rhombohedral NiCo<sub>2</sub>CuAl<sub>4</sub> (space group R-3m, rhombohedral) | r2SCAN meta-GGA | optical reflectance for 589 nm light: 41.25 % | refractive index at 589 nm: 2.382 | optical extinction coefficient at a wavelength of 589 nm: 2.186 | refractive index at 193 nm: 1.713 | optical extinction coefficient at a wavelength of 193 nm: 2.480
tetragonal TaRu, +1% (100) biaxial strain | MACE-MPA-0 (machine-learned potential) | strain energy: 3.368 meV/atom | half-trace of the in-plane stress tensor (compression negative): 3.476 GPa
trigonal SrInVF<sub>6</sub> (space group P312, trigonal) | HSE06 hybrid DFT | maximum site-projected spin moment: 1.868 Bohr magnetons
monoclinic aluminum orthoniobate, +3% [100]/[010] shear strain | HSE06 hybrid DFT | calculated band gap E<sub>g</sub>: 5.21 eV
trigonal Ga<sub>2</sub>TeS (space group P3m1, trigonal), ordered P3m1 structure with 17% unlike-atom pairs | r2SCAN meta-GGA (remark: doubtful: it includes the strain energy of another functional's geometry) | E<sub>form</sub>: -0.54 eV per atom
InGaAl₂O₆ (space group Cm, monoclinic) | HSE06 hybrid DFT | calculated E<sub>g</sub> (direct): 4.268 eV
orthorhombic LiAuSe (space group Cmcm, orthorhombic) | HSEsol | calculated E<sub>g</sub> (direct): 2.212 eV
orthorhombic VMnIrAu (space group Pmmm, orthorhombic) | DFT (PBEsol) (remark: doubtful) | Debye temperature derived from elastic moduli: 402.6 K
CoAl3 (space group P63/mmc), +0.75% uniaxial strain along [0001] | HSE12s | mean atomic volume: 13.6 Å³/atom
tetragonal Ag<sub>4</sub>Ir<sub>5</sub> (space group I4/mmm, tetragonal), keeping the Ag<sub>4</sub>Cu<sub>5</sub> lattice | r2SCAN meta-GGA | N(E) within ~0.2 eV of E<sub>F</sub>: 0.713 states/eV per atom
MnRu4Pb3 (space group I4/mmm) | r2SCAN meta-GGA | mean atomic volume: 17.0 Å³/atom
orthorhombic diarsenic triselenide (As<sub>2</sub>Se<sub>3</sub>) (space group Pnma, orthorhombic) | rev-vdW-DF2 | mean atomic volume: 24.3 Å³/atom; vs measured: As2Se3 (P21/c): volume 25.62 Å³/atom (diffraction)
triclinic C<sub>30</sub>H<sub>12</sub>S<sub>4</sub> (space group P-1, triclinic) | r²SCAN+D3(BJ) | E<sub>form</sub>: 0.03 eV per atom
rhombohedral Hf<sub>2</sub>MnRu<sub>3</sub> (space group R-3m, rhombohedral) | r2SCAN meta-GGA | E<sub>form</sub>: -0.45 eV per atom
cubic Rb<sub>2</sub>AgBiBr<sub>6</sub> (space group Fm-3m, cubic), uniaxial strain ∥ [111]: -1% | HSE06@PBE | calculated band gap E<sub>g</sub>: 2.11 eV
monoclinic C<sub>20</sub>H<sub>28</sub>F<sub>2</sub>O<sub>4</sub> (space group P2<sub>1</sub>/c, monoclinic) | DD-r²SCANH | calculated band gap E<sub>g</sub>: 7.22 eV